{"formula": "ZrHfSr2N4", "sg": "R-3m", "case": "temperature: 300", "xc": "DFT (r2SCAN)", "c-axis lattice thermal conductivity at 300 K from the Boltzmann transport equation with r2SCAN [W m⁻¹ K⁻¹]": 3.81}
{"formula": "Nb3CsO8", "sg": "P21/m", "case": "temperature: 300", "xc": "DFT (r2SCAN)", "c-axis lattice thermal conductivity at 300 K from the Boltzmann transport equation with r2SCAN [W m⁻¹ K⁻¹]": 1.85}
{"formula": "TiSeS", "sg": "R3m", "case": "temperature: 300", "xc": "r²SCAN+rVV10", "c-axis lattice thermal conductivity at 300 K from the Boltzmann transport equation with r2SCAN [W m⁻¹ K⁻¹]": 3.64, "measured": "TiSeS (alloy, P-3m1): thermal conductivity 0.96 W/(m K) (300 K, less the electrons' part)"}
{"formula": "V2NbBi2Cs3O12", "sg": "Cc", "case": "temperature: 300", "xc": "DFT (r2SCAN)", "c-axis lattice thermal conductivity at 300 K from the Boltzmann transport equation with r2SCAN [W m⁻¹ K⁻¹]": 0.77}
{"formula": "AgCuWTe4", "sg": "I222", "case": "temperature: 300", "xc": "r²SCAN+rVV10", "c-axis lattice thermal conductivity at 300 K from the Boltzmann transport equation with r2SCAN [W m⁻¹ K⁻¹]": 0.86}
{"formula": "Ga2ScO4", "sg": "C2/m", "case": "temperature: 300", "xc": "DFT (r2SCAN)", "c-axis lattice thermal conductivity at 300 K from the Boltzmann transport equation with r2SCAN [W m⁻¹ K⁻¹]": 13.77}
{"formula": "Al2ZnGeN4", "sg": "I-42m", "case": "temperature: 300", "xc": "DFT (r2SCAN)", "c-axis lattice thermal conductivity at 300 K from the Boltzmann transport equation with r2SCAN [W m⁻¹ K⁻¹]": 75.83, "increase in κL from natural abundance to isotopically pure at 300 K in r2SCAN [%]": 9.4}
{"formula": "CaB6O4N4", "sg": "C2/c", "case": "temperature: 300", "xc": "DFT (r2SCAN)", "c-axis lattice thermal conductivity at 300 K from the Boltzmann transport equation with r2SCAN [W m⁻¹ K⁻¹]": 3.33}